Computed values

Crystal & Space group & System & lab value & Theory & Remark & Result \\
\hline
Mg-Ti-Ta compound MgTiTa & P4/nmm, No. 129 & - & - & SG4 & - & electronic density of states near the Fermi level (within about 0.2 eV) 0.930 states/eV per atom \\
Cd$_{6}$SeS$_{5}$ & P$\bar{6}$2m, No. 189 & - & - & GGA-PBEsol & - & elastic stiffness coefficient c$_{33}$ 141.8 GPa; elastic stiffness coefficient c$_{44}$ 7.22 GPa; Poisson's ratio (Hill) 0.410; longitudinal sound speed in the polycrystalline material 4.023 km/s; polycrystalline transverse sound velocity 1.573 km/s; elastic-constant Debye temperature T$_{D}$ 194.2 K \\
stannite Cu$_{2}$ZnSnSe$_{4}$ & - & - & Cu2ZnSnSe4 (I-4): formation enthalpy -391.91 kJ/mol (298 K, calorimetry from elements) & r2SCAN+rVV10 & doubtful: it includes the strain energy of another functional's geometry & formation energy per atom -0.46 eV per atom \\
DyIrSi$_{3}$ (dysprosium iridium silicide) & I4mm, No. 107 & -1% axial strain in the [100] direction & unstrained DyIrSi3 (I4mm): ordered moment 8.7 μB (for Dy, average moment, incommensurate modulated structure, 161Dy Mossbauer) & GGA-PBEsol & - & electronic density of states near the Fermi level (within about 0.2 eV) 1.603 states/eV per atom; spin polarization near E$_{F}$ -84.89 %; maximum atom-resolved spin moment 4.661 μB; strain energy 0.817 meV/atom; σ$_{uniaxial}$ (tensile > 0) -1.613 GPa \\
Mn-Co-Ni compound MnCo$_{5}$Ni$_{2}$ & I4/mmm, No. 139 & - & - & r2SCAN+rVV10 & - & mean atomic volume 11.0 A^3/atom \\
ordered Ge$_{0.875}$Si$_{0.125}$ & Cm, No. 8 & - & - & SevenNet-0 (machine-learned potential) & - & formation energy per atom -0.01 eV per atom \\
Sc-Pd-Ni compound Sc$_{3}$Pd$_{2}$Ni & P4/mmm, No. 123 & - & - & GGA-PBEsol & - & minimum optical phonon frequency ω$_{min}$ at the Γ point (imaginary modes negative) 78.60 cm-1 \\
V2IrC & R3m & +0.5% uniaxial strain along [11-20] & - & r2SCAN meta-GGA & - & mean atomic volume 11.4 A^3/atom \\
Pd-Pb compound Pd$_{5}$Pb$_{7}$ & I4mm, No. 107 & - & - & GGA-PBEsol & - & minimum optical phonon frequency ω$_{min}$ at the Γ point (imaginary modes negative) 33.60 cm-1 \\
ScAl3N4 & Amm2 & +2% biaxial strain in the (010) plane, other dimensions held & - & r2SCAN meta-GGA & - & mean distance to the closest neighbouring atom 1.936 Å; shortest bond length from Sc to its first coordination sphere 2.051 Å; d$_{max}$ from Sc to its first coordination shell 2.083 Å \\
Ti4WCo5 & P4/mmm & - & - & PBEsol+DMFT & - & largest screened d-shell local moment in the paramagnetic phase 0.351 μB; maximum short-time (τ = 0) d-shell moment 1.625 μB; quasiparticle mass enhancement 1/Z 1.480 \\
In$_{2}$Ga$_{2}$P$_{2}$SbAs & P2, No. 3 & - & - & vdW-DF3-opt2 & - & formation energy per atom -0.17 eV per atom \\
Ni-Cu-Al compound Ni$_{2}$CuAl & I4/mmm, No. 139 & - & Ni2CuAl (alloy, Pm-3m): formation enthalpy -155.6 kJ/mol (high-temperature direct reaction calorimetry) & GGA-PBEsol & - & formation energy per atom -0.40 eV per atom \\
AlSe & R3m & - & - & PET-MAD-S 1.6+D3(BJ) (machine-learned potential) & - & Tr(κ$_{L}$)/3 at 300 K 26.45 W/mK; phonon thermal conductivity κ$_{ph}$ in the plane normal to c at 300 K 38.45 W/mK; c-axis phonon thermal conductivity κ$_{ph}$ at T = 300 K 2.458 W/mK; Tr(κ$_{L}$)/3 at 300 K with zero isotopic mass variance 29.58 W/mK \\
CaSnSb$_{2}$O$_{8}$ & Cmmm, No. 65 & - & - & HSE06 hybrid DFT & - & ρ 5.927 g/cm³; mean distance to the closest neighbouring atom 2.001 Å; unit-cell parameter a 7.013 Å; b 6.642 Å; lattice parameter c 6.379 Å; angle between the a and c axes of the conventional cell 89.99 degrees \\
Sr4ZnTl & P4/mmm & - & - & HSE06 hybrid DFT & - & electronic density of states near the Fermi level (within about 0.2 eV) 0.697 states/eV per atom; polycrystalline shear modulus in the Voigt-Reuss-Hill approximation 14.66 GPa; Hill-averaged Young's modulus 34.58 GPa; elastic stiffness coefficient c$_{11}$ 43.99 GPa; elastic stiffness coefficient c$_{12}$ 3.07 GPa; elastic stiffness coefficient c$_{13}$ 9.72 GPa \\
Ca$_{2}$YS$_{3}$ (calcium yttrium sulfide) & P$\bar{3}$m1, No. 164 & +1.5% axial strain in the [0001] direction & - & mBEEF & - & electronic density of states near the Fermi level (within about 0.2 eV) 0.228 states/eV per atom; strain energy 1.618 meV/atom; σ$_{uniaxial}$ (tensile > 0) 1.397 GPa \\
ordered Cd$_{0.25}$Zn$_{0.75}$Te & P$\bar{4}$m2, No. 115 & - & - & r2SCAN meta-GGA & - & minimum optical phonon frequency ω$_{min}$ at the Γ point (imaginary modes negative) 38.01 cm-1 \\
AuSbTe & C2/c, No. 15 & - & - & B3PW91 & - & calculated minimum direct band gap 1.186 eV \\
CaSb2O6 & C2/m & - & CaSb2O6 (layered structure, P-31m): band gap 3.6 eV & GGA-PBEsol & - & calculated bandgap 1.90 eV \\
Y-Zr-Ir-Ga compound YZrIr$_{2}$Ga & F222, No. 22 & - & - & HISS & - & electronic density of states near the Fermi level (within about 0.4 eV) 0.470 states/eV per atom \\
Ni$_{2}$GeSb & P$\bar{6}$m2, No. 187 & - & - & TM & doubtful & electronic density of states near the Fermi level (within about 0.2 eV) 0.487 states/eV per atom \\
Ir-Cu-Al compound IrCu$_{2}$Al$_{3}$ & P$\bar{3}$m1, No. 164 & - & - & mBEEF & - & electronic density of states near the Fermi level (within about 0.2 eV) 0.252 states/eV per atom \\
Ruddlesden-Popper Sr$_{3}$Fe$_{2}$O$_{6}$ & - & - & - & MS0 & not the ground state & electronic density of states near the Fermi level (within about 0.4 eV) 0.223 states/eV per atom; spin polarization near E$_{F}$ -32.87 %; maximum atom-resolved spin moment 2.715 μB \\
Fe-Co-Sn compound Fe$_{2}$CoSn$_{3}$ & Cmmm, No. 65 & - & - & WC & doubtful: the result may owe much to the strain of another method's geometry & electronic density of states near the Fermi level (within about 0.2 eV) 1.234 states/eV per atom; spin polarization near E$_{F}$ -45.44 %; maximum atom-resolved spin moment 1.730 μB \\
K2RhO2F & P-3m1 & - & - & r2SCAN meta-GGA & - & total (electronic + ionic) dielectric constant 7.7 \\
GaIn3As3Sb & Cm & - & - & PET-OMat-S (machine-learned potential) & - & minimum optical phonon frequency ω$_{min}$ at the Γ point (imaginary modes negative) 40.36 cm-1 \\
CaZrO$_{3}$ (calcium zirconium oxide) & Pm$\bar{3}$m, No. 221 & cell parameters taken from CaGeO$_{3}$ & - & HISS & - & minimum optical phonon frequency ω$_{min}$ at the Γ point (imaginary modes negative) -338.0 cm-1 \\
MgGdPtGe$_{2}$ (magnesium gadolinium platinum germanide) & I$\bar{4}$m2, No. 119 & - & - & SevenNet-l3i5 (machine-learned potential) & - & minimum optical phonon frequency ω$_{min}$ at the Γ point (imaginary modes negative) 51.69 cm-1 \\
Al$_{4}$NPSbAs & I$\bar{4}$, No. 82 & - & - & MN15-L & - & calculated minimum direct band gap 1.526 eV \\
In$_{2}$Al$_{2}$P$_{3}$As & R3m, No. 160 & - & - & SCAN & - & calculated minimum direct band gap 1.375 eV \\
PtS (platinum sulfide) & P4$_{2}$/mmc, No. 131 & uniaxially strained by -1.5% along [100], zero transverse strain & - & CHGNet 0.3.0 (machine-learned potential) & - & minimum optical phonon frequency ω$_{min}$ at the Γ point (imaginary modes negative) -151.0 cm-1 \\